Computed values

platinum silicide (space group P6_3/mmc, no. 194) by revTPSS -> E_form -0.56 eV atom⁻¹ [measured: PtSi (Pnma): formation enthalpy -120 kJ/mol (298.15 K)]
Rh2CoNiAl4 (space group P4/mmm, no. 123) by GGA-PBE -> density of states N(E) averaged over approximately E_F ± 0.2 eV 0.495 states/eV per atom, spin polarization ratio near the Fermi energy 21.56 %, largest on-site spin moment 0.368 μ_B